Simulation summary

## Rh2FeSc3 in P4/mmm, No. 123
optB88-vdW results
magnetic moment per atom: 0.00 μ_B/atom

## Ru2CoNi2 in C2/m
rVV10 results
magnetic moment per atom: 0.52 μ_B/atom

## FeFrF6 in R-3m, No. 166
DFT (PBEsol) results
magnetic moment per atom: 0.38 μ_B/atom

## Mg2VTaN4 in P2/m, on the lattice of Mg2TiTaN4
DFT (PBEsol) results
magnetic moment per atom: 0.17 μ_B/atom

## MoNbSi4C6 in P3m1, No. 156
DFT (PBEsol) results
magnetic moment per atom: 0.03 μ_B/atom

## Ga2NiSe4 in I-42m, No. 121
PBEsol+SOC results
magnetic moment per atom: 0.00 μ_B/atom

## NbReSSe3 in P3m1
HSE06+D3(BJ) results
remark: doubtful: the cells may be in different spin or electronic states, so their differences needn't come from the stated change
magnetic moment per atom: 0.00 μ_B/atom

## Ga2CoNb in P4/mmm, No. 123, -2% uniaxial deformation along [100]
SCAN+rVV10 results
magnetic moment per atom: 0.17 μ_B/atom

## LiSmS2 in R-3m
HISS results
magnetic moment per atom: 1.25 μ_B/atom

## GeCu2O4 in Fddd
HISS results
magnetic moment per atom: 0.00 μ_B/atom

## CuCo2Ti3 in P4/mmm, No. 123, under biaxial strain of -3% in the (001) plane
r2SCAN+SOC results
magnetic moment per atom: 0.16 μ_B/atom

## CaVNiSb2 in F222
DFT (PBEsol) results
magnetic moment per atom: 0.25 μ_B/atom

## Fe2P2O7 in C2/m
DFT (PBEsol) results
magnetic moment per atom: 0.73 μ_B/atom

## OsLaH6 in R-3m, No. 166
r2SCAN+SOC results
magnetic moment per atom: 0.11 μ_B/atom

## GaOsCl6 in R-3m, No. 166
r2SCAN meta-GGA results
remark: not the ground state
magnetic moment per atom: 0.00 μ_B/atom

## CoMo3 in Immm, +1% uniaxial strain along [001]
DFT-LDA results
magnetic moment per atom: 0.29 μ_B/atom

## CrMn2Pd in Fm-3m
AM05 results
magnetic moment per atom: 2.43 μ_B/atom

## TiMnF6 in Fm-3m, No. 225, +1% uniaxial deformation along [111]
PBEsol+U results
magnetic moment per atom: 0.62 μ_B/atom

## ZnFe2Y in R3m, No. 160
optB86b-vdW results
magnetic moment per atom: 0.62 μ_B/atom

## BaMn2Sb2 in I4/mmm, +2% uniaxial strain along [100]
MS-B86bl results
remark: not the ground state
magnetic moment per atom: 1.59 μ_B/atom

## rhombohedral FeLaO3, -1% uniaxial deformation along [0001]
r2SCAN meta-GGA results
magnetic moment per atom: 0.98 μ_B/atom
experiment: unstrained FeLaO3 (orthorhombic perovskite, Pnma): saturation moment per atom = 0.0088 μB (single crystal, in a saturating field, weak ferromagnetic moment of canted antiferromagnet, bulk)

## L12 CrPt3 in Pm-3m, +1.5% biaxial strain in the (001) plane
BEEF-vdW results
magnetic moment per atom: 0.71 μ_B/atom
experiment: unstrained Cr0.25Pt0.75 (Pm-3m): saturation moment per atom = 0.63 μB (spontaneous magnetization)

## α-Sr2VO4 in I4/mmm, +3% biaxial strain in the (001) plane, other dimensions held
rMS-RPBEl results
magnetic moment per atom: 0.14 μ_B/atom

## TiAg3 in P63/mmc, +1% biaxial strain in the (0001) plane
optB88-vdW results
magnetic moment per atom: 0.27 μ_B/atom

## ZnVO3 in Cmcm
HSE06 hybrid DFT results
magnetic moment per atom: 0.20 μ_B/atom

## MnFe2Co3 in P4/mmm, +2.4% biaxial strain in the (110) plane
BLYP results
magnetic moment per atom: 2.30 μ_B/atom

## ZnNiBaF6 in P312, No. 149
LDA+U results
magnetic moment per atom: 0.22 μ_B/atom

## Co2ZrCa in P4/mmm, No. 123
HSE12s results
magnetic moment per atom: 0.58 μ_B/atom

## Au3Fe in I4/mmm, No. 139
HSE06 hybrid DFT results
magnetic moment per atom: 0.89 μ_B/atom
experiment: Au3Fe (alloy, Fm-3m): saturation moment per atom = 0.725 μB

## MnAu5 in Cmmm, on the lattice of MnPd5
r2SCAN meta-GGA results
magnetic moment per atom: 0.73 μ_B/atom

## PuCs2Cl6 in P-3m1, No. 164, under biaxial strain of +0.8% in the (11-20) plane
r2SCAN meta-GGA results
magnetic moment per atom: 0.44 μ_B/atom

## FeBa2O2F2 in I4/mmm, No. 139, fixed Sr2FeO2F2 cell
PBEsol+SOC results
magnetic moment per atom: 0.46 μ_B/atom